Calculated properties

## Li$_{3}$VO$_{4}$ (lithium orthovanadate) [C2/m], keeping the Li$_{3}$NbO$_{4}$ lattice
r²SCAN results
theoretical smallest direct gap: 1.500 eV
measured: unstrained Li3VO4 (Pmn21): optical gap 3.87 eV (single crystal, UV-visible transmission edge)

## MgSnPBi [I212121]
r²SCAN results
remark: doubtful: the gap is so narrow that the bands may be inverted
electron effective mass: 0.05 m_e

## CsH$_{2}$O$_{8}$P$_{2}$Sc [P2$_{1}$/c], +3% [100] uniaxial strain
r²SCAN results
theoretical band gap: 5.50 eV

## Nb$_{3}$Pd$_{12}$Ti [P$\bar{3}$m1]
r²SCAN results
density of states within about 0.4 eV of the Fermi level: 0.822 states/eV per atom

## HfGeO$_{4}$ (hafnium germanate) [Cmmm], (100) in-plane biaxial strain of -3.6%, no out-of-plane cell relaxation
r2SCANh results
theoretical band gap: 3.46 eV

## BaInO$_{6}$SrV [F$\bar{4}$3m]
PET-OMat-S (machine-learned potential) results
bulk modulus: 142 GPa

## AuMgSb [F$\bar{4}$3m], (001) in-plane biaxial strain of -2%
GGA-PBEsol results
volume: 22.0 Å³/atom

## Fe$_{2}$LaO$_{12}$Sr$_{3}$Ta$_{2}$ [P1], FM ordering
r²SCAN results
theoretical band gap: 0.00 eV